Simulation summary

Calculations on β-FeB with DFT-PBE yield a cell volume per atom of 8.0 Å^3/atom. Experimentally, it has a volume of 8.23 Å³/atom (300 K, diffraction). With DFT (LDA), we obtain for ordered Hg₀.₅Zn₀.₅S (space group #156) (+0.8% biaxial strain in the (0001) plane) an εzz (z normal to the (0001) plane) of -0.648 %. With DFT-PBEsol, we obtain for SnSi2GeO8 (space group C2) (+3.6% uniaxial strain along [010]) (remark: without LO-TO splitting) a maximum zone-center phonon frequency (no LO-TO splitting) of 1071 1/cm. Calculations on MnCuS₂ (space group #166) with LAK (remark: not the ground state) yield a N(E) within ~0.2 eV of EF of 0.288 states/eV per atom, an average Fermi velocity of 5.985 10⁵ m/s, a degree of spin polarisation around EF of 99.98 % and a maximum spin magnetic moment on a single atom of 4.157 μ_B. Calculations on GaAgSeTe (space group #9) (-1.2% biaxial strain in the (001) plane) with PW91 yield an orientationally averaged effective hole mass (harmonic average) of 0.094 m_0. Calculations on BaInAs (space group I41md) with LAK yield a N(E) within ~0.2 eV of EF of 0.263 states/eV per atom. Calculations on NiCo₄Si₁₀ (space group #139) (-2% biaxial strain in the (110) plane) with DFT-PBEsol (remark: doubtful: the differences between the cells may be largely numerical noise or rounding) yield a N(E) within ~0.4 eV of EF of 0.274 states/eV per atom. Calculations on Mg5S3Se2 (space group R3m) with PET-MAD-S 1.6 (machine-learned potential) (remark: without LO-TO splitting) yield a maximum zone-center phonon frequency (no LO-TO splitting) of 400 1/cm. Calculations on Zn₃Cd₂Mg₃Te₈ (space group #35) with PET-OMat-S (machine-learned potential) (remark: without LO-TO splitting) yield a maximum zone-center phonon frequency (no LO-TO splitting) of 272 1/cm. Calculations on Ge₃SSeTe (space group #156) (-1.5% biaxial strain in the (11-20) plane) with DFT (LDA) yield a cell volume per atom of 21.5 Å^3/atom. Calculations on HgCd₃S₂Se₂ (space group #25) (+0.75% biaxial strain in the (100) plane) with MACE-MPA-0 (machine-learned potential) yield a strain-induced change in total energy of 0.694 meV atom⁻¹ and a half-trace of the in-plane stress tensor (compression negative) of 0.520 GPa. Calculations on marcasite-type RuSb₂ with PET-MAD-S 1.6 (machine-learned potential) yield a formation energy per atom of -0.28 eV atom⁻¹. Experimentally, RuSb2 (Pnnm) has a formation enthalpy of -50.39 kJ/mol (powder, high-temperature direct synthesis calorimetry).